DFT results

formula  symmetry  functional  B_0 [GPa]  measured
Ho₂Ni₂Cu  Immm  DFT-r2SCAN  104  -
Ba2PdSi  P21/m  DFT-r2SCAN  36  -
RbBaZrNbO6  F-43m  DFT (LDA)  186  -
MgAl₂Se₄  Pc  r2SCAN+rVV10  38  -
Co₇Pt  Fm3̄m  DFT-r2SCAN  209  -
MgRh2Bi  P4/nmm  DFT-PBEsol  55  -
MgAl₂GeAs₄  I4̄  r2SCAN+rVV10  69  -
Ga₂GeO₅  Pnnm  DFT-r2SCAN  132  -
BaTiN2  P21/c  r2SCAN+rVV10  80  -
AgAlI₃Br  Pnma  r2SCAN+rVV10  10  -
CuTiRuO₆  Pc  DFT-r2SCAN  191  -
SrMg2Ga2N4  P4/m  DFT-r2SCAN  130  -
Ba₄Bi₂RhIrO₁₀  P1̄  DFT-r2SCAN  84  -
HfMoN₃  Cmcm  DFT-r2SCAN  299  -
ZrVSi  Pnma  DFT-r2SCAN  146  -
cesium oxalate (Cs₂C₂O₄)  Pbam  DFT-r2SCAN  27  -
CeNiIn₂  Cmcm  DFT-r2SCAN  71  -
CdZnIn4Se4S4  F-43m  r2SCAN+rVV10  72  -
FeZr3Ru2Te3  Imm2  r2SCAN+rVV10  153  -
ThHf2S6  P-31m  r2SCAN+rVV10  35  -
PdSbO₄  P2₁/c  DFT-r2SCAN  186  -
Ca₃Ga₂As₂S₂  P6₃/mmc  DFT-r2SCAN  62  -
lanthanum ferrite perovskite  Pnma  r2SCAN+U  176  bulk modulus 175 GPa (powder, 110 K, high-pressure neutron diffraction to 6.4 GPa)
Ba₂Te₃Se₃  Cm  DFT-r2SCAN  31  -
Cu₂BeGeSe₄  I4̄2m  DFT-r2SCAN  72  -
LiMn2Si2Te6  R-3  DFT-r2SCAN  25  -
iron thiogallate (FeGa₂S₄)  I4̄  DFT-r2SCAN  48  -
Cu₂GaAlSe₂S₂  C2  DFT-r2SCAN  78  -
ZnGaAlO₄  P4₁22  DFT-r2SCAN  205  -
CsRh₈Zn₂Ga₂As₃  P4/mmm  DFT-r2SCAN  86  -
PtIn  P63/mmc  DFT-r2SCAN  130  -
Ba₃PdV₄(PO₄)₈  C2/m  r2SCAN+U  75  -